Ag5Pd4 in Immm
functional: PBEsol
remark: without LO-TO splitting
highest zone-center phonon: 187 cm⁻¹

HfS5SeZr in Pm
functional: rev-vdW-DF2
volume: 21 Å³ per atom

Cu2LiS3SeTa in Ima2
functional: HSE06
volume: 24 Å³ per atom

Al2CSc4SiZr2 in I4/mmm, -2.4% uniaxial strain along [100]
functional: LDA
density of states within about 0.2 eV of the Fermi level: 0.480 states/eV per atom

FeAgO4 in I-4, +1.6% biaxial strain in the (100) plane, other dimensions held
functional: MACE-MPA-0 (machine-learned potential)
energy relative to the unstrained cell: 1.793 meV/atom
mean in-plane stress, positive in tension: 1.082 GPa

Mo16AgAu in C2/m
functional: HSE12
theoretical band gap: 0.0 eV

C4H10N2O4 in P212121, -0.5% biaxial strain in the (001) plane
functional: HSE06+D3
longest distance from H to its first shell of neighbours: 1.093 Å

Cu4P3S4 in P-1, on the lattice of Cu4P3Se4
functional: LAK
theoretical band gap: 1.4 eV

CV2Zr in Cmcm
functional: r²SCAN
density: 6.623 g/cm³
mean distance to the nearest neighbour: 2.281 Å
lattice constant a: 3.175 Å
lattice constant b: 9.247 Å
lattice constant c: 7.005 Å
mean distance from the Zr site to its 15 nearest neighbours: 2.867 Å

Br3Ga2I3 in P-6, at 3 GPa
functional: r²SCAN+D3(BJ)
lattice constant a: 6.778 Å
lattice constant c: 6.336 Å
density: 5.005 g/cm³
mean distance to the nearest neighbour: 2.357 Å
mean distance from the Ga site to its 3 nearest neighbours: 2.357 Å

cesium tetrafluoroarsenate(III) in C2
functional: HSE06
volume: 22 Å³ per atom
experimental value: CsAsF4 (P21): volume 21.10 Å³/atom (diffraction)

Ga2Hf6Ni in P-62m, -1.5% uniaxial strain along [0001], other dimensions held
functional: SOGGA
remark: doubtful
energy relative to the unstrained cell: 2.949 meV/atom

tellurium in P3121, +1.2% uniaxial strain along [0001]
functional: HSE06
mean transverse strain: -0.955 %

Ni2Pd4Cu3In3 in P3m1
functional: PBEsol
formation energy: -0.2 eV per atom

cobalt niobate in C2/m
functional: PBEsol
volume: 12 Å³ per atom
experimental value: CoNb2O6 (Pbcn): volume 11.32 Å³/atom (diffraction)

cerium fluorosulfide in P4/nmm
functional: PBEsol
magnetic moment: 0.3 μB per atom